{"formula": "PS12Sb7", "sg": "Pm", "xc": "GW (G0W0 from PBEsol)", "calculated smallest direct gap [eV]": 1.473}
{"formula": "Fe3GaIn2", "sg": "P4/mmm", "xc": "DFT-LDA", "remark": "doubtful: it relaxed to a cell whose proportions differ from the given one's by over 8%; without LO-TO splitting", "highest optical phonon frequency at Γ [cm^-1]": 257}
{"formula": "D024 Ni3Ti", "xc": "DFT-LDA", "cell volume per atom [Å³/atom]": 11, "expt.": "volume = 11.67 Å³/atom (diffraction)"}
{"formula": "VCr2AlB4", "sg": "Pmmm", "xc": "HSE", "lowest optical phonon frequency at Γ (imaginary shown as negative) [cm^-1]": 226.9}
{"formula": "CoLaNPb", "sg": "P4/nmm", "xc": "r²SCAN", "electronic density of states near the Fermi level (within about 0.2 eV) [states/eV per atom]": 0.350, "electron spin polarization in an energy window around EF [%]": -6.63, "largest atomic spin magnetic moment [μB]": 1.566}
{"formula": "As3Ga7P2Sb2", "sg": "Cm", "xc": "vdW-DF2", "remark": "doubtful: it includes the strain energy of another functional's geometry", "formation energy per atom [eV atom⁻¹]": -0.2}
{"formula": "WLi6", "sg": "Fm-3m", "xc": "PET-OMAD-S (machine-learned potential)", "formation energy per atom [eV atom⁻¹]": 0.8}
{"formula": "Al3BN6Sc2", "sg": "R3", "xc": "LC-ωPBE", "calculated smallest direct gap [eV]": 9.971}
{"formula": "MgTe", "sg": "F-43m", "xc": "GGA-PBEsol", "mass per unit volume [g/cm³]": 3.785, "mean nearest-neighbour (NN) spacing [angstrom]": 2.787, "unit-cell edge length a [angstrom]": 6.436, "average nearest-neighbor distance at the 4-coordinate Mg site [angstrom]": 2.787, "expt.": "a = 6.42 Å (zincblende); MgTe (wurtzite, P63mc): density = 3.85 g/cm³"}
{"formula": "Al5Co4Mo", "sg": "P4/mmm", "case": "(001) in-plane biaxial strain of +2.4%, no out-of-plane cell relaxation", "xc": "HSE", "calculated band-gap energy [eV]": 0.0}
{"formula": "beta′-MoO3", "sg": "P21/c", "case": "at 1.5 GPa", "xc": "PET-OMAD-S (machine-learned potential)", "cell volume per atom [Å³/atom]": 13, "expt.": "MoO3 (P21/c) at ambient pressure: volume = 13.18 Å³/atom (diffraction)"}
{"formula": "BaBi2", "sg": "Cmcm", "xc": "r²SCAN+SOC", "cell volume per atom [Å³/atom]": 38}
{"formula": "CoMn4Ta5", "sg": "P4/mmm", "xc": "HSE", "electronic density of states near the Fermi level (within about 0.2 eV) [states/eV per atom]": 0.210, "electron spin polarization in an energy window around EF [%]": 22.58, "largest atomic spin magnetic moment [μB]": 1.874}
{"formula": "MgCd5S4Te2", "sg": "P3m1", "xc": "MACE-MPA-0 (machine-learned potential)", "shear modulus (VRH average) [GPa]": 13.64, "Hill-averaged Young's modulus [GPa]": 36.90, "second-order elastic constant C11 [GPa]": 59.14, "second-order elastic constant C12 [GPa]": 34.41, "second-order elastic constant C13 [GPa]": 28.63, "second-order elastic constant C33 [GPa]": 74.69}
{"formula": "Ga6Zr", "sg": "Fm-3m", "xc": "MS2", "electronic density of states near the Fermi level (within about 0.2 eV) [states/eV per atom]": 0.453}
{"formula": "MgTl2HfTe4", "sg": "P42/mcm", "xc": "r²SCAN", "mass per unit volume [g/cm³]": 7.085, "mean nearest-neighbour (NN) spacing [angstrom]": 3.008, "unit-cell edge length a [angstrom]": 8.484, "cell parameter along the c axis [angstrom]": 7.307}
{"formula": "Cr2HfS8Zr2", "sg": "C2/m", "xc": "GGA-PBEsol", "total magnetic moment per atom [μB per atom]": 0.4}
{"formula": "TiTaIrNi5", "sg": "Pmm2", "xc": "r²SCAN", "formation energy per atom [eV atom⁻¹]": -0.5}
{"formula": "Al3As2GaNP", "sg": "Cm", "xc": "r²SCAN", "effective mass of electrons [m0]": 0.21}
{"formula": "AuNiSn", "sg": "P-62m", "case": "-0.8% biaxial strain in the (11-20) plane", "xc": "GGA-PBEsol", "electronic density of states near the Fermi level (within about 0.2 eV) [states/eV per atom]": 0.513, "E_strained − E_unstrained [meV/atom]": 0.163, "direction-averaged in-plane stress σip (positive for tension) [GPa]": -0.286}
{"formula": "TaNb2Ni2Al7", "sg": "Cm", "case": "+1.5% uniaxial strain along [010]", "xc": "optB86b-vdW", "electronic density of states near the Fermi level (within about 0.4 eV) [states/eV per atom]": 0.617}
{"formula": "CsRb2CdF5", "sg": "Immm", "case": "-0.75% biaxial strain in the (100) plane", "xc": "HSE06+BSE", "ground-state direct-exciton binding energy [eV]": 1.296, "lowest dipole-allowed exciton energy [eV]": 5.539, "refractive index at 589 nm including excitonic effects": 1.551}
{"formula": "ZrRuIr2", "sg": "P4/mmm", "xc": "GGA-PBEsol", "cell volume per atom [Å³/atom]": 15}
{"formula": "CN", "sg": "Pnnm", "case": "under 4 GPa", "xc": "r²SCAN", "calculated band-gap energy [eV]": 4.2}
{"formula": "TaTi2", "sg": "Fd-3m", "xc": "PBEsol+DMFT", "highest long-lived on-site d-electron moment in the paramagnetic (PM) phase [μB]": 0.319, "largest equal-time local magnetic moment of any d shell [μB]": 1.665, "m*/m_band": 1.195}
{"formula": "MoSeTe", "sg": "Pm", "case": "biaxially strained by -0.5% in the (001) plane", "xc": "rev-vdW-DF2", "cell volume per atom [Å³/atom]": 23}
{"formula": "H2O4U", "sg": "Cmce", "xc": "r²SCAN", "remark": "without LO-TO splitting", "highest optical phonon frequency at Γ [cm^-1]": 3524}
{"formula": "BN4Sc3", "sg": "Imm2", "xc": "HSE", "calculated smallest direct gap [eV]": 2.806}
{"formula": "Y2CN2O2", "sg": "P-3m1", "xc": "WC", "formation energy per atom [eV atom⁻¹]": -2.3}
{"formula": "SeSn", "sg": "R-3m", "xc": "r²SCAN+rVV10", "bulk modulus K [GPa]": 28, "expt.": "SeSn (alpha-SeSn, GeS type, orthorhombic Pnma): bulk modulus = 31.1 GPa (synchrotron powder XRD in DAC)"}
{"formula": "Al4CoNi", "sg": "P3m1", "xc": "PET-OMat-S (machine-learned potential)", "lowest optical phonon frequency at Γ (imaginary shown as negative) [cm^-1]": 74.93}
{"formula": "C40 NbSi2", "sg": "P6222", "case": "+3% biaxial strain in the (10-10) plane, other dimensions held", "xc": "r²SCAN", "electronic density of states near the Fermi level (within about 0.2 eV) [states/eV per atom]": 0.384, "E_strained − E_unstrained [meV/atom]": 37.32, "direction-averaged in-plane stress σip (positive for tension) [GPa]": 12.90}